Formula	Symmetry	Functional	Result	experiment
SrHf3P4	R-3m	DFT-PBEsol	resistivity at 300 K of a square wire 8 nm wide 60.0 μΩ cm	-
TlAg4Te4	No. 12	r2SCAN+rVV10	volume 27.6 Å³/atom	-
Na2Si2O5	No. 37	r2SCAN+rVV10	static dielectric constant 4.6	-
PtBe4C	No. 123	r2SCAN+rVV10	density 7.63 g/cm³; energy above competing phases 148 meV/atom; cohesive energy 5.22 eV/atom; states at Fermi level 0.08 per eV per atom	-
Cs2GeTeSe2	No. 12	r2SCAN+rVV10	volume 39.1 Å³/atom	-
RbCd2Sb2	I4/mmm	DFT-PBEsol	volume 30.2 Å³/atom	-
TlSbS2	R-3m	DFT-HSE06	calculated least direct gap 0.35 eV	TlSbS2 (P-1): smallest direct gap 1.69 eV (300 K, reflectivity)
ScNiSn	No. 216	phonons alone in r2SCAN, at 300 K	mean free path of electrons at 300 K in r2SCAN 3.4 nm	-
monoclinic ZnMoO4	-	DFT (LDA)	magnetic moment 0.00 μB/atom	-
lacroixite (NaAl(PO4)F)	-	DFT-r2SCAN	volume 10.2 Å³/atom	volume 10.22 Å³/atom (diffraction)
Ge2TeO6	No. 162	DFT-r2SCAN	volume 10.9 Å³/atom	-
stillwellite-type SrBPO5	-	DFT-r2SCAN	magnetic moment 0.00 μB/atom	-